With PBEsol, we obtain for Zr5AlSi2N in C2/c a ρ(300 K) of 115.2 μΩ-cm. Calculations on Al₂Bi₃InMg₆Te₆ in P31m with HSE06 yield a calculated bandgap of 0.94 eV. Calculations on Co₉Fe₃Si₄ in I4/mmm with r²SCAN yield a ΔEf of -0.38 eV per atom. Calculations on Os₂RuTi₃ in P3̄m1 with r²SCAN yield a ΔEf of -0.82 eV per atom. With PBEsol, we obtain for HfTe in P6̄m2 a net magnetization of 0.00 Bohr magnetons per atom. Calculations on AlGe₂K₃Na₂S₈ in P1 with r²SCAN yield an atomic volume of 27.9 Å3/atom. Calculations on BiSbS3 in Pnma with a model fitted to full electron-phonon transport (PBEsol, on bands fitted to HSE06's, with spin-orbit coupling) yield an optimal orientation-averaged n-type S²σ from a model fitted to full e-ph matrix elements of 4.1 μW/(cm K²). With r²SCAN, we obtain for Hf₂O₁₂TlV₃ in R3̄c a calculated bandgap of 3.26 eV. Calculations on Li₂Sn₂Te₃ (011̄2) in R3̄m with r2SCAN+rVV10 yield a surface formation energy of 0.37 J m⁻². Calculations on MgVO2 in R-3m with r2SCAN+U yield a maximum on-site magnetic moment of 2.18 μ_B, a magnetization of 0.00 T and a min(E_non-FM) − EFM of -257.1 meV per magnetic atom. In the lab, AgCuO2 (R-3m) shows a volume of 12.39 Å³/atom (diffraction). With r2SCANh, we obtain for AgCuO₂ in I4₁/a an atomic volume of 11.7 Å3/atom. With r2SCAN+rVV10, we obtain for Ba₃O₄Pd in Pmmm a net magnetization of 0.00 Bohr magnetons per atom. Calculations on O₈Ra₆Th in Fm3̄m with r²SCAN yield a ΔEf of -2.85 eV per atom. With r2SCAN+U, we obtain for tetragonal BaO₄W a calculated bandgap of 5.29 eV. Calculations on Co₇GaNi₈ in P4/mmm with r²SCAN yield an atomic volume of 10.8 Å3/atom. Calculations on the (010) surface of P2O3 in P21/c with r2SCAN+rVV10 yield an ionization potential (IP) of 5.63 eV. With r2SCAN+rVV10, we obtain for GeIrS (100) in P2₁/c an ionization potential (IP) of 5.62 eV. With r²SCAN, we obtain for O₆TaTiY (101̄2) in P312 a surface formation energy of 1.17 J m⁻². Calculations on O₉SrV₄ in P4/n (temperature: 300) with Boltzmann equation in r2SCAN+U (remark: without scattering by spins) yield a Tr(κph)/3 at 300 K from the phonon Boltzmann equation at the r2SCAN+U level of 7.35 W m-1 K-1, a lattice thermal conductivity κl along the lowest-conductivity direction, calculated with r²SCAN+U at 300 K of 3.61 W m-1 K-1 and a r2SCAN+U anisotropy ratio (max/min) of the lattice thermal conductivity at 300 K of 2.6. With r²SCAN, we obtain for AsSbZn in P4₁2₁2 an atomic volume of 27.0 Å3/atom. With HSE06 with spin-orbit coupling, we obtain for KO₃Tl₅ in P31m a difference between the direct and fundamental band gaps (HSE06+SOC) of 0.00 eV and a SOC-induced band gap narrowing (HSE06) of 0.07 eV. Calculations on Al₂CuNaTe₄ in P2₁/m with r2SCAN+rVV10 yield a density of 4.51 g/cc and an atomization energy per atom of 3.38 eV per atom. With r²SCAN, we obtain for YCuGa6 in P4/mmm a shear modulus G of 32 GPa and a modulus of elasticity of 85 GPa. Calculations on F₁₂GeS₂ in Pnnm with optB86b-vdW yield a net magnetization of 0.00 Bohr magnetons per atom.